Simulation summary

| compound | symmetry | method | result | measured |
|---|---|---|---|---|
| Pt3Ta | P63/mmc, #194 | DFT-PBE | E_f -0.70 eV per atom | - |
| Au5Tl6Te6 | P2/m, #10 | the learned potential PET-MAD, at its own relaxed structure and not DFT's | equilibrium volume predicted by a machine-learned interatomic potential 31.98 Å³ per atom; MLIP formation energy (MLIP-relaxed structures) -0.269 eV per atom; MLIP energy above competing phases (MLIP-relaxed structures) 4 meV atom⁻¹ | - |
| CrYB4 | Pbam, #55 | DFT-r2SCAN | mean atomic volume 9.8 Å³ per atom | volume = 9.87 Å³/atom (diffraction) |
| Cu2Ba3Te4 | I-42d, #122 | DFT-PBE | mean atomic volume 31.9 Å³ per atom | - |